formula  symmetry  functional  bulk modulus B [GPa]  experimental value
AlYTeO6  P-31c, no. 163  r2SCAN meta-GGA  166  -
Ti3Cu2  I4/mmm  r2SCAN meta-GGA  134  -
alpha-MnAs  P6_3/mmc, no. 194  r2SCAN meta-GGA  69  bulk modulus 28.8 GPa (single crystal, Reuss value from compliances measured by Dörfler and Bärner)
Pr2MgGe3  Pnma  r2SCAN meta-GGA  67  -